Computed values

DFT-PBEsol gives VTaNb2C4 (I-4m2) a ΔH_f of -0.58 eV atom⁻¹. DFT (LDA) predicts that Mg2SiGeO6 (R3) has a ΔH_f of -2.83 eV atom⁻¹. DFT-r2SCAN predicts that RbW3 (Fm-3m) (remark: doubtful: it includes the strain energy of another functional's geometry) has a ΔH_f of 2.15 eV atom⁻¹. Experiment gives TlCu2Se2 (I4/mmm) a formation enthalpy of -118.6 kJ/mol (298 K, EMF of cells with a Cu+ solid electrolyte). DFT-PBEsol gives TlCu2Se2 (I4/mmm, tetragonal) a ΔH_f of -0.24 eV atom⁻¹. PET-MAD-S 1.6 (machine-learned potential) gives CaAl2Si2-type BaCd2As2 a ΔH_f of -0.82 eV atom⁻¹. revPBE gives NbTiCN (P3m1, trigonal) a ΔH_f of -0.75 eV atom⁻¹. PET-OMAD-S (machine-learned potential) gives WVC (I-4m2, tetragonal) a ΔH_f of -0.21 eV atom⁻¹. DFT-r2SCAN predicts that TaNbC2 (P-3m1, trigonal) has a ΔH_f of -0.36 eV atom⁻¹.